Compound	Space group	System	Method	Remark	Result	measured
GeSi3	P2/m, No. 10	-2.4% biaxial strain parallel to (100), zero out-of-plane strain	SevenNet-0 (machine-learned potential)	-	lowest q = 0 optical phonon frequency ν_opt (minus sign if imaginary) 99.43 1/cm	-
GeTiO4	Cmmm	-	PBE	-	average volume per atom 10.3 Å^3/atom	-
PdPt2Co3O6	C2/m, No. 12	16 GPa	r²SCAN	-	average volume per atom 9.7 Å^3/atom	-
β-NiZn	Pm-3m, No. 221	-	PBE	-	crystallographic density Dx 8.498 g cm⁻³; average nearest-neighbor distance 2.507 Å; lattice parameter a 2.894 Å; mean distance d_avg of the 8 nearest atoms from the Ni site 2.507 Å	a = 2.91 Å (CsCl type)
B1 SrSe	-	-	GW (G0W0@LDA)	-	calculated Eg 3.38 eV	optical gap = 3.73 eV (NaCl type, 300 K, absorption edge)
K2ClI	P4/mmm	at 1 GPa	PBEsol	-	lattice parameter a 3.925 Å; c lattice constant 7.839 Å; crystallographic density Dx 3.308 g cm⁻³; average nearest-neighbor distance 3.350 Å; mean distance d_avg of the 8 nearest atoms from the Cl site 3.299 Å	-
cubic Sr2ZnMoO6	-	2.5 GPa	PBE	-	lowest q = 0 optical phonon frequency ν_opt (minus sign if imaginary) -142.3 1/cm	-
YSc2Al2N5	Cm, No. 8	-	PBE	-	lattice parameter a 10.44 Å; b-axis length 3.147 Å; c lattice constant 7.747 Å; crystallographic density Dx 4.531 g cm⁻³; average nearest-neighbor distance 2.111 Å; angle between the a and c axes of the conventional cell 119.3 degrees	-
Zr3MoN4	Cmmm, No. 65	6 GPa	r²SCAN	-	electronic DOS in a window of about ±0.2 eV centered on the Fermi energy 0.263 states/eV per atom	-
ZrTa6C7	R-3m, No. 166	4 GPa	PET-OMAD-S (machine-learned potential)	-	average volume per atom 11.0 Å^3/atom	-
CaZn2PSb	P3m1	-	PET-MAD-S 1.6 (machine-learned potential)	-	average volume per atom 22.1 Å^3/atom	-
BiSbSe2Te	R3m, No. 160	ε_biax = -1.2% in the (0001) plane	LDA (VWN)	-	calculated min. direct gap 0.299 eV	unstrained BiSbSe2Te (tetradymite solid solution, R-3m): band gap = 0.3 eV (77 K, scanning tunneling spectroscopy)
In5Ga2P4As3	R3m, No. 160	ε_biax = +2% in the (11-20) plane	GFN1-xTB (tight binding)	-	average volume per atom 26.1 Å^3/atom	-
InAl2As2Sb	Imm2, No. 44	-	SCAN	doubtful: it includes the strain energy of another functional's geometry	ΔHf -0.39 eV atom⁻¹	-
Sc3In2N5	R-3m, No. 166	-	PBE	-	calculated min. direct gap 1.854 eV	-
zinc-blende ZnS	-	+1% biaxial strain parallel to (111), zero out-of-plane strain	PBEsol	-	E(ε) − E(0) 2.098 meV per atom; average in-plane stress (tensile positive) 1.825 GPa	-
Pb2SnTiO6	R3m, No. 160	-	PBEsol	-	crystallographic density Dx 8.674 g cm⁻³; average nearest-neighbor distance 2.068 Å; lattice parameter a 5.665 Å; c lattice constant 13.99 Å; mean distance d_avg of the 6 nearest atoms from the Sn site 2.060 Å	-
rutile VO2	P4_2/mnm, No. 136	FM state	PBE	-	electronic DOS in a window of about ±0.4 eV centered on the Fermi energy 0.544 states/eV per atom; spin polarisation of the electronic states near the Fermi level 85.22 %; largest single-site spin moment (m_max) 0.839 μ_B	-
Cr2HfCN2	P3m1	-	PBE	-	average volume per atom 9.9 Å^3/atom	-
HfSiGe2	P-4m2, No. 115	-	PET-OMat-S (machine-learned potential)	-	lowest q = 0 optical phonon frequency ν_opt (minus sign if imaginary) 51.08 1/cm	-
Zn2BiBr	R3m, No. 160	-	LDA	-	electronic DOS in a window of about ±0.2 eV centered on the Fermi energy 0.172 states/eV per atom; Voigt–Reuss–Hill shear modulus 7.32 GPa; VRH-averaged elastic modulus E 20.58 GPa; stiffness matrix element C11 57.99 GPa; stiffness matrix element C12 44.82 GPa; stiffness matrix element C13 23.46 GPa	-
Fe4Co3Pd	Im-3m	+1.2% shear strain between [001] and [110]	EAM (force field)	-	E(ε) − E(0) 0.630 meV per atom; shear component of the stress tensor 1.424 GPa	-
CuAu-type PtNi	-	4 GPa	AM05	-	calculated Eg 0.00 eV	Pt0.5Ni0.5 (alloy, disordered fcc, Fm-3m) at ambient pressure: band gap = 0 eV (a metal, no gap)
ilmenite-type CaSnO3	-	6 GPa	PBE	-	calculated Eg 3.39 eV	CaSnO3 (R-3) at ambient pressure: band gap = 4.4 eV (powder, optical absorption)